Simulation summary

O'3-NaNiO2 (C2/m); LAK; heat of formation -1.5 eV per atom
TlCl (Pm-3m); r2SCAN0; heat of formation -1.2 eV per atom [measured: formation enthalpy -204.1 kJ/mol, or -1.058 eV/atom (298 K)]
chalcopyrite zinc tin phosphide; optB88-vdW; heat of formation -0.2 eV per atom [measured: formation enthalpy -86.6 kJ/mol, or -0.224 eV/atom]
pentaniobium trisilicide (I4/mcm); HSEsol; heat of formation -0.8 eV per atom [measured: formation enthalpy -516.8 kJ/mol (powder, 298 K, direct synthesis calorimetry)]
marcasite chromium diantimonide; LDA; heat of formation 0.1 eV per atom
L12 YPd3 (Pm-3m); revPBE+D3; heat of formation -0.9 eV per atom [measured: formation enthalpy -316 kJ/mol (direct synthesis calorimetry)]
NiB (Cmcm); revPBE; heat of formation -0.2 eV per atom [measured: formation enthalpy -46 kJ/mol (quoted from thermochemical reference data)]
triclinic copper tungstate; PBEsol; heat of formation -1.6 eV per atom [measured: formation enthalpy -1105 kJ/mol (298 K)]
NdAlGe (I4$_1$md); PBEsol; heat of formation -0.7 eV per atom
LaRu$_4$P$_{12}$ (Im$\bar{3}$); B3LYP; heat of formation -0.7 eV per atom
cubic silicon hexaboride; BLYP; heat of formation 0.4 eV per atom [measured: SiB6 (phase not stated): formation enthalpy -117 kJ/mol]
EuIn$_2$As$_2$ (P6$_3$/mmc); r2SCAN+D3; heat of formation -0.8 eV per atom
alpha-pentatantalum trisilicide; r2SCAN+D4; heat of formation -0.7 eV per atom [measured: formation enthalpy -335.4 kJ/mol]
dimorphite (As4S3) (Pnma); r2SCAN0; heat of formation -0.1 eV per atom
cesium tetrachlorocuprate (Pnma); MS2; heat of formation -1.5 eV per atom
α-CsCl (Pm-3m); LDA; heat of formation -2.2 eV per atom [measured: formation enthalpy -442.8 kJ/mol (298 K)]
IrSn$_2$ (Fm$\bar{3}$m); LDA; heat of formation -0.3 eV per atom
chalcopyrite CdGeAs2 (I-42d); r2SCAN-L; heat of formation -0.1 eV per atom [measured: formation enthalpy -64.8 kJ/mol]
Nb3Au (Pm-3n); HSEsol; heat of formation -0.1 eV per atom
XA-type Fe$_2$CoSi; r2SCAN+D4; heat of formation -0.3 eV per atom
USi3 (Pm-3m); LAK; heat of formation -0.2 eV per atom [measured: formation enthalpy -130.5 kJ/mol (cubic, 298 K)]
Ba3Zr2S7 (P42/mnm); PBE+D3; heat of formation -2.0 eV per atom
melilite-type Sr$_2$CdGe$_2$OS$_6$; SCAN; heat of formation -1.4 eV per atom
cesium tetrachloromercurate (Pnma); SCAN; heat of formation -1.7 eV per atom
CaTaO2N (Pmc21); RPBE; heat of formation -2.2 eV per atom
InPS$_4$ (I$\bar{4}$); PBE0; heat of formation -0.5 eV per atom
α-manganese orthosilicate; BEEF-vdW; heat of formation -2.1 eV per atom [measured: formation enthalpy -1730.5 kJ/mol (298 K)]
Li$_2$TiGeO$_5$ (P4/nmm); revPBE+D3; heat of formation -2.3 eV per atom
K$_3$Cr$_2$P$_3$S$_{12}$ (P2$_1$/c); r2SCAN0 (remark: it relaxed far from the starting structure); heat of formation -1.0 eV per atom
D022 VPt$_3$ (I4/mmm); r2SCAN; heat of formation -0.5 eV per atom [measured: formation enthalpy -110 kJ/mol (direct synthesis calorimetry at 1473 K)]
zircon-type lutetium phosphate (I4$_1$/amd); HSE06+D3; heat of formation -3.2 eV per atom [measured: formation enthalpy -1956 kJ/mol, or -3.378 eV/atom (powder, 298.15 K, oxide-melt solution calorimetry)]
NbAu$_2$ (P6/mmm); BLYP; heat of formation -0.1 eV per atom